First-principles data

Q: What does r²SCAN give for the Si_Ge defect in Zr₃RuAl₃Ge₂ (space group P31m) (on 1 of 6 sublattice sites)?
A: The lattice parameter a is 6.653 Å, the cell parameter along the c axis is 4.052 Å, the mean distance between the dopant and its 9 nearest neighbours is 2.729 Å and the change in average atomic volume is -0.420 %.

Task: estimate the r2SCAN+D3(BJ) result for the Br_Te defect in SbTeI (antimony telluroiodide) (space group C2/m) (on 1 of 12 sublattice sites).
Answer: lattice parameter a 13.74 Å, b-axis lattice constant 4.322 Å, cell parameter along the c axis 9.347 Å, mean distance between the dopant and its 3 nearest neighbours 3.022 Å and change in average atomic volume 0.012 %

Task: estimate the r²SCAN result for MgW2O6 (space group Pmn21).
Answer: lattice parameter a 7.450 Å, b-axis lattice constant 5.386 Å and cell parameter along the c axis 5.146 Å

Task: estimate the r²SCAN result for CaRh₂GeP (space group I4mm).
Answer: lattice parameter a 4.056 Å, cell parameter along the c axis 10.20 Å, ρ 6.915 g cm⁻³, mean nearest-neighbour (NN) spacing 2.529 Å and average distance d_avg from Rh to the 4 nearest atoms 2.408 Å

Task: estimate the r²SCAN result for Ge₁₁Si (space group C2).
Answer: lattice parameter a 5.650 Å, b-axis lattice constant 16.94 Å and cell parameter along the c axis 5.653 Å

Q: What does GGA-PBEsol give for monoclinic tungsten trioxide (space group P2₁/c)?
A: The lattice parameter a is 7.627 Å, the b-axis lattice constant is 7.507 Å, the cell parameter along the c axis is 10.78 Å and the β angle of the conventional unit cell is 134.8 deg.
Experimentally, it has a = 7.297, b = 7.528, c = 7.68 Å (monoclinic, powder, P21/n setting, XRD Rietveld refinement, on the paper's own axes).

Task: estimate the r²SCAN result for Cl substituting for I in Li2YO6I (space group R-3) (1 in 4).
Answer: lattice parameter a 5.069 Å, cell parameter along the c axis 15.09 Å, mean distance between the dopant and its 6 nearest neighbours 1.694 Å and change in average atomic volume -3.136 %

Q: What does GGA-PBEsol give for the K_Ba defect in BaGd₂PdO₅ (space group P4/mbm) (on 1 of 4 sublattice sites)?
A: The lattice parameter a is 6.560 Å, the cell parameter along the c axis is 5.815 Å, the mean distance between the dopant and its 14 nearest neighbours is 3.072 Å and the change in average atomic volume is -0.113 %.

Task: estimate the r²SCAN result for LaAgPb (space group P6₃mc).
Answer: lattice parameter a 4.905 Å, cell parameter along the c axis 7.953 Å, ρ 9.098 g cm⁻³, mean nearest-neighbour (NN) spacing 3.021 Å and smallest interatomic separation 2.912 Å

Task: estimate the r²SCAN result for the Ti_Ta defect (site 2 of 2) in Ta₃Nb₄C₇ (space group R3̄m) (16.7% Ti-doped).
Answer: lattice parameter a 3.158 Å, cell parameter along the c axis 54.12 Å, mean distance between the dopant and its 6 nearest neighbours 2.202 Å and change in average atomic volume -0.580 %

Task: estimate the r²SCAN result for the Ga_Sn defect (site 1 of 2) in Ba₄Sn₃O₁₀ (space group I4/mmm) (on 1 of 6 sublattice sites).
Answer: lattice parameter a 4.128 Å, cell parameter along the c axis 29.73 Å, mean distance between the dopant and its 6 nearest neighbours 2.029 Å and change in average atomic volume -1.066 %

Task: estimate the r²SCAN result for O substituting for P (site 2 of 3) in Al5P3AsSb (space group R3m) (1 in 12).
Answer: lattice parameter a 3.975 Å, cell parameter along the c axis 48.54 Å and change in average atomic volume -1.772 %